Calculated properties

HfSi2O6 (C222) | PBE | volume: 17 A^3/atom
InBiO4 (Cmcm) | SevenNet-0 (machine-learned potential) | volume: 16 A^3/atom
GaAl2BN4 (Pmm2) | PBE | volume: 10 A^3/atom
zinc oxide, two-dimensional structure, in-plane εxx = εyy = +1.5% | HSE06@PBE | computed Eg^dir: 4.695 eV
zincblende gallium antimonide (F-43m) | PBEsol | mass density: 5.571 g/cc | mean nearest-neighbor separation: 2.647 angstrom | a: 6.112 angstrom | average Sb-site bond length (4 nearest neighbors): 2.647 angstrom [measured: density = 5.619 g/cm³ (sphalerite), a = 6.096 Å (zincblende, 300 K)]
ordered MgS0.25Se0.25Te0.5 (P-42m) | r2SCAN0 | computed bandgap: 3.6 eV
Ru2MoNi (P2/m) | LAK | density of electronic states g(E) within roughly 0.2 eV on either side of the Fermi level: 1.028 states/eV per atom | average Fermi velocity: 3.098 10⁵ m/s
AuAg2CuIn12 (Pmm2) | LDA+SOC | computed bandgap: 0.0 eV
Ta4Al3C6 (P63/mmc) | PBEsol | ΔEf: -0.4 eV atom⁻¹
SnSi7Ge8 (P-4m2), +1.5% shear strain between [001] and [100] | B3LYP | computed bandgap: 1.4 eV
Ru2Cu3Al3 (P-6m2) | MACE-MPA-0 (machine-learned potential) | ΔEf: -0.1 eV atom⁻¹
YScGaN3 (P3m1), (0001)-plane biaxial strain: -3.6% | PBEsol | elastic strain energy: 44.68 meV per atom | mean in-plane normal stress in the tension-positive convention: -17.93 GPa
W2MoS3Se3, two-dimensional structure | PBEsol (remark: doubtful) | VBM depth below vacuum: 5.4 eV
SnZr2WTe8 (P3m1) | r2SCAN | density of electronic states g(E) within roughly 0.4 eV on either side of the Fermi level: 0.454 states/eV per atom
In2NAs (R3m) | PBE (remark: doubtful) | average Fermi velocity: 3.631 10⁵ m/s
rhodochrosite (MnCO3) (R-3c) | r2SCAN | volume: 10 A^3/atom [measured: volume = 10.32 Å³/atom (diffraction)]
ordered W0.5Mo0.5Al5 (P312), (0001)-plane biaxial strain: +2% | PBE | a: 5.010 angstrom | lattice constant c: 8.802 angstrom | mass density: 4.771 g/cc | mean nearest-neighbor separation: 2.755 angstrom | shortest bond length from Al to its first coordination sphere: 2.748 angstrom | maximum first-shell bond length around aluminum: 2.953 angstrom
TiNiGeSi (Pmn21) | optB88-vdW | computed bandgap: 0.0 eV
wurtzite cadmium telluride | PBE | orientationally averaged effective hole mass (harmonic average): 0.173 m_0 | Hill-averaged shear modulus GH: 12.92 GPa | VRH-averaged elastic modulus E: 34.52 GPa | C11: 53.14 GPa | C12: 28.25 GPa [measured: CdTe (F-43m): hole mass = 0.72 m_e, shear modulus = 14.2 GPa; CdTe (zincblende, F-43m): Young's modulus = 37 GPa]
HfSnO4 (P-4m2) | SCAN | computed Eg^dir: 2.763 eV
ZrTi2N3 (Immm) | PET-OMat-S (machine-learned potential) | volume: 11 A^3/atom
bcc niobium | PBE | volume: 18 A^3/atom [measured: volume = 18.56 Å³/atom (diffraction)]
Sc2In3AlN6 (Amm2), +3% uniaxial deformation along [010] | PET-MAD-S 1.6 (machine-learned potential) | volume: 12 A^3/atom
ScGa2AlO6 (P4/mmm), under an applied pressure of 9 GPa | PBEsol | a: 3.750 angstrom | lattice constant c: 7.610 angstrom | mass density: 4.770 g/cc | mean nearest-neighbor separation: 1.960 angstrom | shortest bond length from Sc to its first coordination sphere: 1.875 angstrom | maximum first-shell bond length around scandium: 2.032 angstrom
LaYNi2O6 (P4/mmm) | SevenNet-0 (machine-learned potential) (remark: without LO-TO splitting) | ω_max(Γ): 553 cm^-1
sulfur (P3121), (11-20)-plane biaxial strain: +2.4% | PBE+D4 | elastic strain energy: 6.044 meV per atom | mean in-plane normal stress in the tension-positive convention: 1.741 GPa
thallium calcium bromide (Pm-3m), fixed CsCaBr3 cell | GW (G0W0 from LDA) | computed Eg^dir: 5.537 eV
ordered AgCl0.5Br0.5 (R-3m), (0001)-plane biaxial strain: +3% | revPBE+D3(BJ) | computed bandgap: 0.7 eV
SrCeH6 (R-3m) | MACE-MPA-0 (machine-learned potential) | K0: 58 GPa
ZrNCl (R-3m), at 1.5 GPa | PBE+D3(BJ) (remark: without LO-TO splitting) | ω_max(Γ): 607 cm^-1 [measured: ZrNCl (R-3m) at ambient pressure: highest zone-centre phonon = 601 cm⁻¹ (Raman scattering)]
bismuth monotelluride (P-3m1) | PBE+D3(BJ) | volume: 34 A^3/atom [measured: volume = 33.94 Å³/atom (diffraction)]
MoVS2Te2 (P3m1), -0.75% uniaxial deformation along [1-100] | PBE+D3(BJ) | density of electronic states g(E) within roughly 0.2 eV on either side of the Fermi level: 0.287 states/eV per atom | spin polarization ratio near the Fermi energy: -54.88 % | highest spin moment of any atom: 0.590 Bohr magnetons | elastic strain energy: 0.502 meV per atom | σ (uniaxial, tension positive): -1.132 GPa